We ran DFT-r2SCAN on MgAg2SnTe4 (space group I-4) (+1.2% strain applied along the [100] axis) (remark: without LO-TO splitting) and found that its maximum zone-center phonon frequency (no LO-TO splitting) is 247 cm⁻¹.
We ran DFT-r2SCAN on AlBNP (space group Pmm2) (-3% biaxial (010) strain at constant perpendicular cell length) and found that its lowest ω_opt(Γ) (< 0 if imaginary) is 275.9 cm⁻¹.
We ran DFT (LDA) on ScI3 (space group R-3) (-3% biaxial strain in the (0001) plane) and found that its computed energy gap is 1.40 eV.
When SrZnO2 (space group R-3m) is calculated with DFT-r2SCAN, the ΔEf is -2.20 eV/atom.
Experimentally, LaLuO3 (Pnma) has an optical gap of 5.6 eV (at an unstated temperature, on a single crystal). When lanthanum lutetium oxide (space group P-6m2) is calculated with DFT-HSE06, the computed energy gap is 3.21 eV.
When Ag2GaBS4 (space group I-4) is calculated with PBEsol+D3, the hole conductivity effective mass (directional harmonic mean) is 0.749 mₑ.
When ordered Cs0.5Rb0.5VAs2 (space group F-43m) is calculated with TM, the mean density of states in a window of roughly ±0.2 eV centred on EF is 0.562 states/eV per atom.
When CaCoPH (space group R-3m) is calculated with SOGGA11, the mean density of states in a window of roughly ±0.2 eV centred on EF is 0.805 states/eV per atom.
When Nb2Co3Al (space group Cmmm) is calculated with OFR2 (remark: doubtful: it includes the strain energy of another functional's geometry), the ΔEf is -0.21 eV/atom.
We ran GW (G0W0 from r2SCAN) on Rb2PdSe2 (space group Immm) and found that its computed energy gap is 2.20 eV.
We ran v2-sregTM on BaScSiF (space group P4/nmm) (remark: doubtful) and found that its hole conductivity effective mass (directional harmonic mean) is 1.123 mₑ.
We ran PET-OMat-S (machine-learned potential) on ordered In0.25Al0.75As0.25Sb0.75 (space group Amm2) and found that its mean atomic volume is 30.0 Å^3/atom.